DFT-PBEsol run on GeSi3O8 in No. 71, shear strain of +3% between the [010] and [001] directions finished: theoretical VBM–CBM gap = 3.38 eV
HSE06@PBE run on Sb2S3, 2D form finished: CBM depth below vacuum = 4.17 eV
PET-OMat-S (machine-learned potential) run on tin selenide (SnSe), 2D form finished: lowest zone-center optical phonon frequency (negative if imaginary) = 44.57 cm^-1
rev-vdW-DF2 run on cadmium chloride (CdCl2) in No. 166, +0.75% (0001) biaxial strain finished: lowest zone-center optical phonon frequency (negative if imaginary) = 127.0 cm^-1
rev-vdW-DF2 run on Sn2SSe in No. 31, +1% axial strain along [001] at fixed cross-section finished: average distance from each atom to its closest neighbor = 2.715 Å, d_min(S–first shell) = 2.640 Å, longest center-to-vertex distance in the S coordination polyhedron = 2.711 Å
PBEsol+D3 run on gallium aluminum nitride (GaAlN2) in No. 156, P3m1 ordering, 33% unlike pairs finished: theoretical VBM–CBM gap = 2.84 eV
MACE-MPA-0 (machine-learned potential) run on CrAu4 intermetallic in No. 87, uniaxial strain ∥ [100]: -0.5% finished: elastic strain energy = 0.098 meV per atom, uniaxial stress (tension positive) = -0.358 GPa
WC run on hafnium tantalum molybdenum carbide (HfTa2MoC4) in No. 160, uniaxial strain ∥ [1-100]: -1.5% finished: average DOS within approximately ±0.2 eV of the Fermi level = 0.316 states/eV per atom
HSE06@PBE run on hexagonal LaCl3 in P63/m, -2.4% biaxial strain in the (0001) plane, other dimensions held finished: theoretical VBM–CBM gap = 6.87 eV; vs experimental value: unstrained LaCl3 (P63/m): band gap 7.0 eV
MACE-MPA-0 (machine-learned potential) run on indium sulfide (InS) in No. 186 finished: total-energy difference E − E_Pnnm = 185.0 meV per atom
TPSS run on Ga4PAs3 in No. 25 finished: mh* (harmonic average over directions) = 0.149 m₀
DFT-PBEsol run on hafnium titanium silicide (HfTiSi2) in No. 26, uniaxial strain ∥ [010]: -3% finished: average DOS within approximately ±0.2 eV of the Fermi level = 0.257 states/eV per atom, elastic strain energy = 13.34 meV per atom, uniaxial stress (tension positive) = -8.860 GPa
DFT-PBE run on tantalum niobium vanadium oxide (TaNbV2O10) in No. 38, +3% (001) biaxial strain finished: a = 7.173 Å, b = 7.200 Å, cell parameter along the c axis = 8.993 Å, ρ_calc = 3.831 g/cm^3, average distance from each atom to its closest neighbor = 1.780 Å, d_min(O–first shell) = 1.715 Å
PET-MAD-S 1.6 (machine-learned potential) run on MgLaYO4 in I4mm finished: mean atomic volume = 12.6 Å3/atom
DFT-r2SCAN run on cubic HfO2 in No. 225 finished: theoretical VBM–CBM gap = 4.30 eV; vs experimental value: HfO2 (amorphous): band gap 5.7 eV (electron energy loss spectroscopy)
DFT-PBEsol run on Ag5AuIn2 intermetallic in No. 21, uniaxial strain ∥ [010]: -1.6% finished: a = 5.855 Å, b = 8.240 Å, cell parameter along the c axis = 5.867 Å, ρ_calc = 11.33 g/cm^3, average distance from each atom to its closest neighbor = 2.911 Å, d_min(Ag–first shell) = 2.910 Å
DFT-PBEsol run on RuNiSnSi in Pmn21 finished: average DOS within approximately ±0.2 eV of the Fermi level = 0.444 states/eV per atom
PET-OMAD-S+D3(BJ) (machine-learned potential) run on SbSBr in No. 62, +0.75% (001) biaxial strain finished: mean atomic volume = 24.2 Å3/atom; vs experimental value: unstrained SbSBr (Pnma): volume 26.75 Å³/atom (diffraction)
PBE+D3(BJ) run on Sb4S3Te3 in No. 12, +1.5% (100) biaxial strain finished: elastic strain energy = 2.923 meV per atom, mean biaxial stress (tension positive) = 1.109 GPa
DFT-HSE06 run on epsilon-InSe finished: theoretical lowest direct bandgap = 0.920 eV; vs experimental value: band gap 1.31 eV (4 K, near-band-edge photoluminescence peak)
DFT-PBE run on scandium lead bismuth oxide (ScPb2BiO6) in No. 44 finished: enthalpy of formation = -1.60 eV per atom
DFT-PBE run on TiV2WN4 in Pmm2, -1.6% biaxial strain in the (001) plane finished: average DOS within approximately ±0.2 eV of the Fermi level = 0.164 states/eV per atom, elastic strain energy = 12.32 meV per atom, mean biaxial stress (tension positive) = -13.22 GPa
DFT-PBE run on GeSiO4 in C2221 (remark: doubtful) finished: average distance from each atom to its closest neighbor = 1.667 Å, d_min(Ge–first shell) = 1.768 Å, longest center-to-vertex distance in the Ge coordination polyhedron = 1.771 Å
PBE0 run on gallium aluminum oxide (GaAlO3) in No. 155 finished: theoretical VBM–CBM gap = 6.31 eV; vs experimental value: GaAlO3 (alloy, R-3c): band gap 6.45 eV (film, XPS energy-loss onset)